First-principles data

When VCrO3 [#148] is calculated with r²SCAN+U, the largest atomic moment is 2.41 μB, the magnetisation is 0.00 T and the lead of parallel spins over the best other order is -22 meV per magnetic atom. When manganese monochloride [#221] is calculated with r²SCANh, the largest atomic moment is 4.18 μB, the magnetisation is 0.00 T and the lead of parallel spins over the best other order is -66 meV per magnetic atom. When strontium manganite [#221] is calculated with r2SCAN, the largest atomic moment is 2.39 μB, the magnetisation is 0.00 T and the lead of parallel spins over the best other order is -107 meV per magnetic atom. As measured, it has an ordered moment of 2.6 μB (for Mn, 77 K, neutron diffraction). When Mn4PCl5 [I41/amd] is calculated with r²SCAN+U, the largest atomic moment is 4.45 μB, the magnetisation is 0.00 T and the lead of parallel spins over the best other order is -41 meV per magnetic atom. When Sr-122 [#139] is calculated with PBE, the largest atomic moment is 1.86 μB, the magnetisation is 0.00 T, the size of the spin polarisation at Fermi level is 0.0 % and the lead of parallel spins over the best other order is -63 meV per magnetic atom. When SrFe2As2 (I4/mmm) is measured, the ordered moment is 0.94 μB (for Fe). We ran r2SCAN on Mn3SiH [P4mm] and found that its largest atomic moment is 2.55 μB, its magnetisation is 0.00 T, its size of the spin polarisation at Fermi level is 0.0 % and its lead of parallel spins over the best other order is -12 meV per magnetic atom. When Co3MnSi2 [#164] is calculated with r2SCAN, the largest atomic moment is 3.18 μB, the magnetisation is 1.08 T, the size of the spin polarisation at Fermi level is 100 % and the lead of parallel spins over the best other order is 86 meV per magnetic atom. When LaYMn2Si2 [P4mm] is calculated with r2SCAN, the largest atomic moment is 3.60 μB, the magnetisation is 0.00 T, the size of the spin polarisation at Fermi level is 0.0 % and the lead of parallel spins over the best other order is -186.5 meV per magnetic atom. When SnNiMn7 [#156] is calculated with r2SCAN, the largest atomic moment is 3.79 μB, the magnetisation is 0.00 T and the size of the spin polarisation at Fermi level is 0.0 %. When BaMn2O3 [Immm] is calculated with r2SCAN, the largest atomic moment is 3.91 μB, the magnetisation is 0.00 T and the lead of parallel spins over the best other order is -130 meV per magnetic atom. When it is measured, the ordered moment is 4.7 μB (for Mn, roughly, at 3 K, by neutron diffraction, on a powder). We ran r2SCAN on Mn2AsP [#51] and found that its largest atomic moment is 3.58 μB, its magnetisation is 1.27 T, its size of the spin polarisation at Fermi level is 12 % and its lead of parallel spins over the best other order is 13.9 meV per magnetic atom. We ran r2SCAN on MnFe4Co5 [C2/m] and found that its largest atomic moment is 3.36 μB, its magnetisation is 2.41 T, its size of the spin polarisation at Fermi level is 55 % and its lead of parallel spins over the best other order is 147 meV per magnetic atom. We ran r2SCAN on PtFe6MnN2 [#225] and found that its largest atomic moment is 3.72 μB, its magnetisation is 2.06 T, its size of the spin polarisation at Fermi level is 74 % and its lead of parallel spins over the best other order is 59 meV per magnetic atom. We ran r2SCAN on Fe2CsAsS [#107] and found that its largest atomic moment is 2.93 μB, its magnetisation is 0.00 T and its lead of parallel spins over the best other order is -288 meV per magnetic atom. We ran r²SCAN+U on silver ferrite [#122] and found that its largest atomic moment is 3.70 μB, its magnetisation is 0.00 T and its lead of parallel spins over the best other order is -263 meV per magnetic atom. When Ni3CuO4 [#221] is calculated with r2SCAN, the largest atomic moment is 1.58 μB, the magnetisation is 0.00 T and the size of the spin polarisation at Fermi level is 0.0 %. We ran r2SCAN on K2MnTe2 [Ibam] and found that its largest atomic moment is 4.30 μB, its magnetisation is 0.00 T and its lead of parallel spins over the best other order is -123 meV per magnetic atom. We ran r²SCAN+U on CrNiO3 [#155] and found that its largest atomic moment is 2.06 μB, its magnetisation is 0.98 T, its size of the spin polarisation at Fermi level is 100 % and its lead of parallel spins over the best other order is 8 meV per magnetic atom. When Ga4Cu3Ni8Mn5 [#107] is calculated with PBE, the largest atomic moment is 3.42 μB, the magnetisation is 0.96 T, the size of the spin polarisation at Fermi level is 1 % and the lead of parallel spins over the best other order is 8 meV per magnetic atom. We ran r²SCAN+U on Mo2MnCl6 [#131] and found that its largest atomic moment is 4.44 μB, its magnetisation is 0.00 T and its lead of parallel spins over the best other order is -366 meV per magnetic atom. When CsCl-type CoSi [Pm-3m] is calculated with r2SCAN, the largest atomic moment is 0.97 μB, the magnetisation is 0.51 T, the size of the spin polarisation at Fermi level is 41 % and the lead of parallel spins over the best other order is 61 meV per magnetic atom. We ran r²SCAN+U on FeF3 [P6/mmm] and found that its largest atomic moment is 4.09 μB, its magnetisation is 0.00 T and its lead of parallel spins over the best other order is -124 meV per magnetic atom. As measured, FeF3 (P6/mmm) has an ordered moment of 4.07 μB (hexagonal tungsten bronze, for Fe, neutron diffraction). As measured, FeF3 (R-3c) has a saturation magnetisation of 0.004 T (300 K, weak ferromagnetic moment). When Co5Si2 [#166] is calculated with PBE, the largest atomic moment is 1.56 μB, the magnetisation is 0.89 T, the size of the spin polarisation at Fermi level is 52 % and the lead of parallel spins over the best other order is 52 meV per magnetic atom. We ran r2SCAN on MnSiN2 [Pna21] and found that its largest atomic moment is 3.86 μB, its magnetisation is 0.00 T and its lead of parallel spins over the best other order is -264 meV per magnetic atom. When NaMn2FeO4 [I-42m] is calculated with r2SCAN, the largest atomic moment is 3.85 μB, the magnetisation is 0.57 T and the lead of parallel spins over the best other order is -330.5 meV per magnetic atom. We ran r2SCAN on Cr3O2 [#66] and found that its largest atomic moment is 2.89 μB, its magnetisation is 0.00 T, its size of the spin polarisation at Fermi level is 0.0 % and its lead of parallel spins over the best other order is -261 meV per magnetic atom. We ran r2SCAN on Mo2Ni3Si [P63/mmc] (remark: the magnetic order is undecided) and found that its largest atomic moment is 0.42 μB, its magnetisation is 0.23 T, its size of the spin polarisation at Fermi level is 16 % and its lead of parallel spins over the best other order is 0.0 meV per magnetic atom. We ran r2SCAN on Fe2BaP2 [#139] and found that its largest atomic moment is 2.55 μB, its magnetisation is 0.00 T, its size of the spin polarisation at Fermi level is 0.0 % and its lead of parallel spins over the best other order is -205 meV per magnetic atom. We ran r2SCAN on Co2KS2 [#139] (remark: the magnetic order is undecided) and found that its largest atomic moment is 2.20 μB, its magnetisation is 0.00 T, its size of the spin polarisation at Fermi level is 0.0 % and its lead of parallel spins over the best other order is -1 meV per magnetic atom. We ran r2SCAN on Fe4Pb2Ba3O11 [#139] and found that its largest atomic moment is 3.60 μB, its magnetisation is 0.00 T and its lead of parallel spins over the best other order is -214 meV per magnetic atom. When NdMnSiH [P4/nmm] is calculated with r2SCAN (remark: 4f moments left out), the largest atomic moment is 3.52 μB, the magnetisation is 0.00 T, the size of the spin polarisation at Fermi level is 0.0 % and the lead of parallel spins over the best other order is -219 meV per magnetic atom. We ran r2SCAN on BiMn2P [#194] and found that its largest atomic moment is 3.73 μB, its magnetisation is 0.00 T, its size of the spin polarisation at Fermi level is 0.0 % and its lead of parallel spins over the best other order is -94 meV per magnetic atom.